Simulation summary

GaInS2 in No. 160 / PBE0@PBE / calculated smallest direct gap 2.269 eV
HfPt3Se4Te4 in P3m1, sheet, 1 layer / r²SCAN+D3(BJ) / calculated smallest direct gap 0.771 eV
monoclinic zirconia(010) surface, d_slab = 10.5 Å / HSE06@PBE / calculated smallest direct gap 3.513 eV; vs observed: bulk ZrO2 (monoclinic, P21/c): smallest direct gap 5.3 eV (electron energy loss spectroscopy)
ZrHf3S8 in No. 10 / GLLB-SC / calculated smallest direct gap 1.871 eV
monoclinic gallium(III) sulfide in No. 9 / HSE06@PBE / calculated smallest direct gap 2.773 eV; vs observed: band gap 3.4 eV
Au4NI in I-4m2, (100) surface, 7.2 Å film / r2SCAN meta-GGA / calculated smallest direct gap 1.368 eV
In2Al3P5 in Imm2, (100) surface, 6.0 Å film / HSE06@PBE / calculated smallest direct gap 1.451 eV
copper(I) iodide in No. 156, freestanding sheet, 3-layer-thick film / HSE06 hybrid DFT / calculated smallest direct gap 2.995 eV; vs observed: bulk CuI (F-43m): band gap 2.95 eV
Zn3Cd2S5(11-20) surface in No. 160, d_slab = 7.8 Å / DFT (PBEsol) / calculated smallest direct gap 2.157 eV
InAl5N6 in No. 157 / HSE06@PBE / calculated smallest direct gap 4.177 eV
BiInSe3 in C2/m, sheet, 1 layer / r²SCAN+D3(BJ) / calculated smallest direct gap 0.856 eV
Sn3HfO8 in No. 65 / HSE06@PBE / calculated smallest direct gap 3.316 eV
α-quartz SiO2 in P3221, (0001) surface, 9.1 Å film / HSE06@PBE / calculated smallest direct gap 5.600 eV; vs observed: bulk SiO2 (P42/mnm): optical gap 8.75 eV (single crystal, 290 K, optical absorption threshold)
wurtzite gallium phosphide(10-10) surface in No. 186, d_slab = 6.7 Å / PBE0@PBE / calculated smallest direct gap 3.050 eV; vs observed: GaP (P63mc): band gap 2.19 eV (nanostructure, film, 10 K, photoluminescence excitation)
Ge2SSe in No. 11 / HSE06@PBE / calculated smallest direct gap 1.628 eV; vs observed: Ge2SSe (alloy, Pnma): smallest direct gap 1.38 eV (polarised absorption and photoreflectance)
SnHfO4 in No. 65 / DFT (PBE) / calculated smallest direct gap 2.368 eV
yttrium niobate(001) surface in No. 13, d_slab = 7.9 Å / r2SCAN meta-GGA / calculated smallest direct gap 4.134 eV; vs observed: bulk YNbO4 (C2/c): band gap 4.4 eV (transmittance)
PbSb2O6-type strontium metaantimonate(10-11) surface, d_slab = 10.5 Å / DFT-LDA / calculated smallest direct gap 2.021 eV
GeSiO4(100) surface in No. 113, d_slab = 4.4 Å / HSE06@PBE / calculated smallest direct gap 5.659 eV
zincblende tin carbide(110) surface in No. 216, H-passivated thin film, t = 3.6 Å / HSE06@PBE / calculated smallest direct gap 4.149 eV
α-PbO2-type GeO2 in Pbcn, (001) surface, 7.3 Å film / PBE0@PBE / calculated smallest direct gap 4.545 eV; vs observed: bulk GeO2 (rutile, P42/mnm): band gap 4.6 eV (single crystal, spectroscopic ellipsometry)
wurtzite cadmium telluride(10-10) surface, d_slab = 8.1 Å / HSE06@PBE / calculated smallest direct gap 2.012 eV; vs observed: CdTe (P63mc): band gap 1.47 eV (film, UV-Vis absorption)
carbon(110) surface in No. 227, H-passivated thin film, t = 7.5 Å / r2SCAN meta-GGA / calculated smallest direct gap 2.583 eV; vs observed: bulk C (diamond, Fd-3m): smallest direct gap 7.3 eV (Γ25'v to Γ15c)
wurtzite InP in P63mc, (10-10) surface, 14.6 Å film / HSE06@PBE / calculated smallest direct gap 1.425 eV; vs observed: InP (P63mc): band gap 1.42 eV (nanostructure, 300 K, photoluminescence)